Crystal & Symmetry & Case & experimental value & Functional & Remark & Result \\
\hline
4H hexagonal Ag & - & -3% uniaxial strain along [0001] & - & HSE12s & - & D(E) averaged from about 0.2 eV below to about 0.2 eV above EF 0.239 states/eV per atom; average Fermi velocity 15.56 10⁵ m/s \\
cubic Cu-Fe-Al compound Cu₂FeAl & #225 & - & - & DFT (PBEsol) & not the ground state & D(E) averaged from about 0.2 eV below to about 0.2 eV above EF 1.135 states/eV per atom; average Fermi velocity 2.462 10⁵ m/s; degree of spin polarisation around EF -72.99 %; largest local spin magnetic moment μ_spin 2.482 μ_B \\
tetragonal neptunium rhodium germanide (NpRh₂Ge₂) & #139 & - & - & r2SCAN meta-GGA & - & D(E) averaged from about 0.2 eV below to about 0.2 eV above EF 0.485 states/eV per atom; degree of spin polarisation around EF 14.62 %; largest local spin magnetic moment μ_spin 3.862 μ_B \\
monoclinic hafnium cobalt silicide (Hf₂CoSi₂) & #12 & +3% biaxial strain in the (001) plane & - & r2SCAN meta-GGA & - & D(E) averaged from about 0.2 eV below to about 0.2 eV above EF 0.635 states/eV per atom; average in-plane stress (σxx + σyy)/2 (tensile > 0) 9.963 GPa \\
tetragonal Mo-Al compound Mo₃Al₄ & #139 & on the lattice of Fe3Al4 & - & SOGGA & - & D(E) averaged from about 0.2 eV below to about 0.2 eV above EF 0.639 states/eV per atom \\
monoclinic platinum zinc silicide (Pt₂ZnSi) & #11 & - & - & DFT-LDA & - & D(E) averaged from about 0.2 eV below to about 0.2 eV above EF 0.368 states/eV per atom \\
tetragonal barium zinc bismuth antimonide (BaZnBiSb) & #139 & - & - & DFT-LDA & - & D(E) averaged from about 0.2 eV below to about 0.2 eV above EF 0.207 states/eV per atom \\
tetragonal Fe₂CrCSn & #123 & +2% biaxial strain in the (001) plane, other dimensions held & - & HSE06 hybrid DFT & - & D(E) averaged from about 0.2 eV below to about 0.2 eV above EF 0.272 states/eV per atom; degree of spin polarisation around EF 9.84 %; largest local spin magnetic moment μ_spin 2.431 μ_B \\
tetragonal WB & - & - & - & r2SCAN meta-GGA & - & D(E) averaged from about 0.2 eV below to about 0.2 eV above EF 0.285 states/eV per atom \\
C2Si3 & Imma & at 1.5 GPa & - & LAK & doubtful & D(E) averaged from about 0.2 eV below to about 0.2 eV above EF 0.168 states/eV per atom \\
V2CrRuN4 & P3m1 & - & - & r2SCAN-L & - & D(E) averaged from about 0.2 eV below to about 0.2 eV above EF 0.637 states/eV per atom \\
hafnium zirconium tantalum sulfide (HfZrTaS₆) & - & freestanding sheet, -1.2% biaxial strain in its plane & - & r2SCAN meta-GGA & - & D(E) averaged from about 0.2 eV below to about 0.2 eV above EF 0.308 states/eV per atom; elastic strain energy 3.665 meV atom⁻¹; avg. in-plane σ2D (tension > 0) -1.344 N/m \\
orthorhombic Ta-Ti-Nb-Pd compound TaTiNb₅Pd & #71 & +2.4% uniaxial strain along [100] & - & BEEF-vdW & - & D(E) averaged from about 0.2 eV below to about 0.2 eV above EF 1.392 states/eV per atom; elastic strain energy 3.531 meV atom⁻¹; uniaxial stress (+ tensile, − compressive) 2.588 GPa \\
cubic Y-Pb compound YPb₃ & #221 & - & - & SCAN & doubtful & D(E) averaged from about 0.2 eV below to about 0.2 eV above EF 0.487 states/eV per atom; average Fermi velocity 6.548 10⁵ m/s \\
BaPdIrSi2 & I-4m2 & - & - & DFT-LDA & - & D(E) averaged from about 0.2 eV below to about 0.2 eV above EF 0.585 states/eV per atom \\
1T-TiSe2 & P-3m1 & - & C11 = 120 GPa (trigonal, single crystal, inelastic neutron scattering), C12 = 42 GPa & r2SCAN+D3(BJ) & - & D(E) averaged from about 0.2 eV below to about 0.2 eV above EF 0.222 states/eV per atom; average Fermi velocity 3.231 10⁵ m/s; Hill-averaged shear modulus GH 26.44 GPa; E_Hill 64.43 GPa; c11 121.1 GPa; c12 26.96 GPa \\
tetragonal Ti-Co-Cu compound TiCoCu & #107 & +1.6% biaxial strain in the (001) plane & - & r2SCAN meta-GGA & - & D(E) averaged from about 0.2 eV below to about 0.2 eV above EF 0.662 states/eV per atom; average Fermi velocity 2.476 10⁵ m/s; degree of spin polarisation around EF -48.62 %; largest local spin magnetic moment μ_spin 1.295 μ_B; elastic strain energy 4.902 meV atom⁻¹; average in-plane stress (σxx + σyy)/2 (tensile > 0) 3.888 GPa \\
rhombohedral HgTlAsSe & #160 & - & - & DFT-LDA & - & D(E) averaged from about 0.2 eV below to about 0.2 eV above EF 0.056 states/eV per atom \\
CoPt4Ni3 & I4/mmm & at 3 GPa & - & TPSS & - & D(E) averaged from about 0.2 eV below to about 0.2 eV above EF 1.210 states/eV per atom; degree of spin polarisation around EF -59.43 %; largest local spin magnetic moment μ_spin 1.926 μ_B \\
monoclinic copper antimonide (CuSb) & #11 & - & - & DFT-LDA & - & D(E) averaged from about 0.2 eV below to about 0.2 eV above EF 0.419 states/eV per atom; average Fermi velocity 9.441 10⁵ m/s \\
tetragonal Mn-Au-Cd compound MnAu₄Cd₃ & #139 & - & - & DFT (PBEsol) & - & D(E) averaged from about 0.2 eV below to about 0.2 eV above EF 0.282 states/eV per atom; degree of spin polarisation around EF -5.89 %; largest local spin magnetic moment μ_spin 3.887 μ_B; magnetocrystalline anisotropy energy (MAE, easy axis positive) -0.219 meV atom⁻¹; uniaxial magnetocrystalline anisotropy constant Ku (positive for easy axis) -1.984 MJ/m³; local orbital moment on the most magnetic species -0.011 μ_B \\
monoclinic Mg-Pt-Al compound Mg₃Pt₂Al₄ & #12 & - & - & BEEF-vdW & - & D(E) averaged from about 0.2 eV below to about 0.2 eV above EF 0.304 states/eV per atom \\
tetragonal indium lead telluride (InPbTe₂) & #123 & - & - & mBEEF & - & D(E) averaged from about 0.2 eV below to about 0.2 eV above EF 0.384 states/eV per atom \\
tetragonal Fe-Co-Zn compound FeCo₃Zn₄ & #123 & - & - & r2SCAN meta-GGA & - & D(E) averaged from about 0.2 eV below to about 0.2 eV above EF 0.401 states/eV per atom; degree of spin polarisation around EF -32.73 %; largest local spin magnetic moment μ_spin 2.648 μ_B \\
Y4PSe2Te & P2/m & - & - & TPSS & - & D(E) averaged from about 0.2 eV below to about 0.2 eV above EF 0.383 states/eV per atom \\
cubic Cr-Rh compound CrRh₃ & #221 & - & - & mBEEF & - & D(E) averaged from about 0.2 eV below to about 0.2 eV above EF 0.921 states/eV per atom; average Fermi velocity 5.164 10⁵ m/s; degree of spin polarisation around EF 22.85 %; largest local spin magnetic moment μ_spin 2.835 μ_B \\
MoAu3Ni & C2/c & - & - & DFT (PBEsol) & - & D(E) averaged from about 0.2 eV below to about 0.2 eV above EF 0.860 states/eV per atom \\
trigonal Y-Ag-Cd compound Y₃AgCd₂ & #164 & - & - & TM & - & D(E) averaged from about 0.2 eV below to about 0.2 eV above EF 1.013 states/eV per atom \\
monoclinic ordered RuGe₀.₄Si₀.₆ & #10 & - & - & LDA (VWN) & - & D(E) averaged from about 0.2 eV below to about 0.2 eV above EF 0.173 states/eV per atom \\
In4NSb3 & R3m & - & - & HSE06 hybrid DFT & - & D(E) averaged from about 0.2 eV below to about 0.2 eV above EF 0.127 states/eV per atom \\
tetragonal Pt-Cu-Al compound Pt₂Cu₃Al₅ & #123 & - & - & DFT-LDA & - & D(E) averaged from about 0.2 eV below to about 0.2 eV above EF 0.277 states/eV per atom \\
tetragonal yttrium rhenium platinum silicide (Y₂RePt₃Si₄) & #115 & +4.5% biaxial strain in the (001) plane & - & DFT (PBEsol) & - & D(E) averaged from about 0.2 eV below to about 0.2 eV above EF 0.405 states/eV per atom; elastic strain energy 51.41 meV atom⁻¹; average in-plane stress (σxx + σyy)/2 (tensile > 0) 10.48 GPa \\